DFT results

AM05 gives a Cd dopant on a Mg site (Cd_Mg) (site 2 of 3) in Ba₂Mg₄InGa₃ in No. 115 (1 in 16) a near-Fermi-level density of states (DOS, window half-width ≈ 0.4 eV) of 0.631 states/eV per atom.
HSE06 gives NbRh₂Cu in No. 123 a near-Fermi-level density of states (DOS, window half-width ≈ 0.4 eV) of 0.211 states/eV per atom.
SCAN+rVV10 gives hexagonal Fe₃Sn a near-Fermi-level density of states (DOS, window half-width ≈ 0.4 eV) of 0.578 states/eV per atom, a spin polarisation in the vicinity of the Fermi level of -32.17 % and a maximum spin magnetic moment on a single atom of 2.716 Bohr magnetons. In the lab, it shows an ordered moment of 2.27 μB (single crystal, for Fe, 2 K, SQUID saturation magnetisation per Fe).
PBEsol gives Mn substituting for Ru (next to 1 Co, 4 Ru, 8 Si and 1 W) in WRu3CoSi5 in P4mm (1 in 12) a near-Fermi-level density of states (DOS, window half-width ≈ 0.4 eV) of 0.477 states/eV per atom.